Simulation summary

1. low quartz (SiO<sub>2</sub>), -3% biaxial strain in the (0001) plane, other dimensions held: HSE06@PBE calculated direct band gap 8.120 eV; vs expt.: unstrained SiO2 (P42/mnm): optical gap 8.75 eV (single crystal, 290 K, optical absorption threshold)
2. Mg<sub>2</sub>Br<sub>3</sub>F, 2D sheet: GGA-PBEsol calculated direct band gap 2.339 eV
3. VTaLi<sub>2</sub>O<sub>6</sub> (R3): HSE06+D3(BJ) calculated direct band gap 3.957 eV
4. La<sub>4</sub>O<sub>4</sub>SSe (P2/m), +3.6% biaxial strain in the (001) plane, other dimensions held: GGA-PBE calculated direct band gap 2.662 eV
5. HfSe<sub>3</sub>, 2D sheet: HSE calculated direct band gap 1.377 eV
6. Pb<sub>2</sub>Cs<sub>2</sub>Cl<sub>3</sub>Br<sub>3</sub> (P-4m2): HSE06@PBE calculated direct band gap 2.194 eV; vs expt.: CsPbBr1.5Cl1.5 (alloy, Pnma): band gap 2.6 eV (diffuse reflectance)
7. RuFeSe4 (P2/m): HSE calculated direct band gap 2.012 eV
8. ordered Sc<sub>0.5</sub>In<sub>0.5</sub>N (R-3m), at 12 GPa: GW (G₀W₀@PBEsol) calculated direct band gap 3.903 eV
9. HfGeO<sub>4</sub> (P-4m2): PBE0 calculated direct band gap 3.187 eV
10. orthorhombic ZnGeN2 (Pna21), +2% biaxial strain in the (001) plane, other dimensions held: GGA-PBE calculated direct band gap 1.484 eV; vs expt.: ZnGeN2 (Pna21): band gap 3.4 eV (vapor-liquid-solid grown, photoluminescence)
11. InSc3N4 (Cmmm): GGA-PBE calculated direct band gap 0.800 eV
12. AlGa<sub>2</sub>N<sub>3</sub> (P3m1), +3% uniaxial strain along [11-20], other dimensions held: B3LYP calculated direct band gap 3.985 eV; vs expt.: AlGa2N3 (alloy, P63mc): band gap 4.09 eV (film, photoluminescence peak)